Compound; Symmetry; System; Theory; Remark; Mean atomic volume [Å^3/atom]; measured
Pb3Ge7; R3m; -; PET-OMAD-S (machine-learned potential); -; 28.1; -
Ni3In2Bi2; C2/m; -; PBEsol; -; 18.8; -
Ga2PSb; P-4m2; -; MACE-MPA-0 (machine-learned potential); -; 25.0; -
GeSi13; R3m; (0001) plane strained biaxially by +3.6%; Tersoff (force field); -; 21.3; -
Pb2SnSe3; P-3m1; under 2 GPa; PBE; -; 28.2; -
SnSSe; Cc; +1.6% uniaxial strain along [010]; PBEsol; -; 29.2; -
Sr2HfZrO6; I4/m; -; PW91; -; 14.1; -
KInBrI; R3m; under 1.5 GPa; PET-OMAD-S (machine-learned potential); -; 35.2; -
W2MoN3; Imm2; Imm2 site ordering, fraction of unlike pairs = 50%; PBEsol; -; 10.0; -
selenium; P3121; (0001) plane strained biaxially by +4.5%; PBE+D3(BJ); -; 26.1; unstrained Se (P3121): volume 27.26 Å³/atom (diffraction)
VNb2TaO8; P2/m; -; MACE-MPA-0 (machine-learned potential); -; 12.1; -
Sr2HfZrN4; C2/m; -; PBEsol; -; 14.1; -
Ba2CuS3; P-6; -; SevenNet-0 (machine-learned potential); -; 35.6; -
KZnAs; F-43m; -; SevenNet-l3i5 (machine-learned potential); -; 27.6; KZnAs (P63/mmc): volume 26.43 Å³/atom (diffraction)
TiCoAl2; P3m1; -; EAM (force field); doubtful: it relaxed to a cell whose proportions differ from the given one's by over 8%; 15.6; -
Sc4C3; R-3m; -; PET-MAD-S 1.6 (machine-learned potential); -; 16.1; -
zeta′-Au5Sn; -; -; LDA; -; 17.6; volume 17.88 Å³/atom (diffraction)
TiNi3Si3Ge; Pm; -; vdW-DF-cx; -; 13.4; -
Na2Ta2P3Cl3; Amm2; -; PBEsol; -; 20.2; -
In2AuCl3; P-3m1; -; PBE; -; 28.7; -
Mn2IrCo; C2/m; under 7.5 GPa; PBEsol; not the ground state; 11.0; -
In2GaAlP4; R3m; -; r²SCAN; -; 23.0; -
bcc vanadium; -; -; r²SCAN; -; 13.3; volume 13.83 Å³/atom (diffraction)
monoclinic hafnium oxide; P21/c; uniaxially strained by +1.5% along [010]; PET-OMAD-S (machine-learned potential); -; 11.3; unstrained HfO2 (P21/c): volume 11.53 Å³/atom (diffraction)
Al2PAs; P3m1; -; PBEsol; -; 21.7; -
1T-platinum diselenide; P-3m1; -; optB88-vdW; -; 21.3; volume 20.18 Å³/atom (diffraction)
GeSi7; P-4m2; -; r²SCAN; -; 20.4; -
NbCu; P63/mmc; -; PET-OMat-S (machine-learned potential); -; 16.7; -
TiW2; I4/mmm; -; PBEsol; -; 15.6; -
La3YO6; Cm; -; MACE-MPA-0 (machine-learned potential); -; 15.9; -
pyrite-type magnesium peroxide; -; (110) plane strained biaxially by +1%; PET-MAD-S 1.6 (machine-learned potential); -; 9.6; -
NiIn3; Pm-3m; -; PET-OMat-S (machine-learned potential); -; 20.9; -